Computed values

NbPdTaTe6 (Cm) by HSE → density of states within about 0.2 eV of the Fermi energy 0.204 states/eV per atom
Al3MnSn2Y3 (P-62m) by MS2 → density of states within about 0.2 eV of the Fermi energy 0.560 states/eV per atom, spin polarization near the Fermi level -28.86 %, maximum local spin moment 2.730 μ_B
CoNiCu3 (Imm2), at 20 GPa by DFT-LDA → density of states within about 0.2 eV of the Fermi energy 0.951 states/eV per atom, spin polarization near the Fermi level -56.70 %, maximum local spin moment 1.330 μ_B
As3GaIn3P (P4/mmm), +2.4% biaxial strain in the (001) plane, other dimensions held by GGA-PBEsol → density of states within about 0.2 eV of the Fermi energy 0.578 states/eV per atom, strain-induced change in total energy 13.30 meV atom⁻¹, average in-plane normal stress (+ tensile, − compressive) 3.993 GPa
Al3Ni2Ru (P-3m1), +1.5% biaxial strain in the (11-20) plane, other dimensions held by DFT-LDA → density of states within about 0.2 eV of the Fermi energy 0.521 states/eV per atom
Hf2NbSe2Te4 (P3m1), +1.5% biaxial strain in the (0001) plane by DFT-LDA → density of states within about 0.2 eV of the Fermi energy 0.405 states/eV per atom
B19 TiAu (Pmma) by TASK → density of states within about 0.2 eV of the Fermi energy 0.674 states/eV per atom, average vF 4.425 10⁵ m/s, spin polarization near the Fermi level 1.32 %, maximum local spin moment 1.173 μ_B [experiment: ordered moment 0.15 μB (orthorhombic Pmma, for Ti, neutron diffraction)]
VTiTaC3 (Imm2) by rev-vdW-DF2 → density of states within about 0.2 eV of the Fermi energy 0.389 states/eV per atom
Al6MoNb (P4/mmm) by HSE → density of states within about 0.2 eV of the Fermi energy 0.317 states/eV per atom
AgIr2Mg6 (P-3m1) by r²SCAN → density of states within about 0.2 eV of the Fermi energy 0.405 states/eV per atom
Pt2SSeTe2 (R3m) by DFT-LDA → density of states within about 0.2 eV of the Fermi energy 0.728 states/eV per atom
C49 Si2Zr, at 20 GPa by mTASK → density of states within about 0.2 eV of the Fermi energy 0.150 states/eV per atom
Ag (Im-3m) by SCAN → density of states within about 0.2 eV of the Fermi energy 0.273 states/eV per atom, average vF 14.27 10⁵ m/s
C2Cr3MoNb (Cm) by r2SCAN+rVV10 (remark: doubtful: the average over energy may be far from the value at the Fermi level itself, and can even change the other way) → density of states within about 0.2 eV of the Fermi energy 0.574 states/eV per atom
MoNbTaW (F-43m), +1.5% uniaxial strain along [001] by r²SCAN → density of states within about 0.2 eV of the Fermi energy 0.649 states/eV per atom, average vF 7.292 10⁵ m/s, strain-induced change in total energy 2.794 meV atom⁻¹, axial stress under uniaxial loading (tensile positive) 3.700 GPa
TaTi (P4/nmm) by r²SCAN → density of states within about 0.2 eV of the Fermi energy 1.740 states/eV per atom, average vF 3.397 10⁵ m/s
Ge2Hf3 (P4/mbm) by HSE03 → density of states within about 0.2 eV of the Fermi energy 0.535 states/eV per atom
GeNi6Ti (P4/mmm) by WC → density of states within about 0.2 eV of the Fermi energy 0.433 states/eV per atom
Cu6GeSc2 (C2/m), +3% uniaxial strain along [100] by r²SCAN → density of states within about 0.2 eV of the Fermi energy 0.411 states/eV per atom, axial stress under uniaxial loading (tensile positive) 0.684 GPa
S4Te2Ti3 (C2/m) by optB88-vdW → density of states within about 0.2 eV of the Fermi energy 0.279 states/eV per atom
AsGeSb3SnZn2 (P1), at 1.5 GPa by GGA-PBEsol → density of states within about 0.2 eV of the Fermi energy 0.026 states/eV per atom
GaIY (P-3m1) by r2SCAN+D3(BJ) → density of states within about 0.2 eV of the Fermi energy 0.195 states/eV per atom
Ag2SbSe4Sn (P2/m), -3.6% biaxial strain in the (001) plane by r²SCAN → density of states within about 0.2 eV of the Fermi energy 0.191 states/eV per atom, strain-induced change in total energy 17.41 meV atom⁻¹, average in-plane normal stress (+ tensile, − compressive) -3.431 GPa
IrNb5 (Cmmm), at 12 GPa by r²SCAN → density of states within about 0.2 eV of the Fermi energy 0.532 states/eV per atom